Simulation summary

Compound, Space group, Method, Remark, Highest zone-center phonon [cm-1], experiment
SiC, Pnnm, r2SCAN, without LO-TO splitting, 912, "SiC (3C (zinc blende), F-43m): highest zone-centre phonon 797.5 cm⁻¹ (292 K, FTIR reflectance)"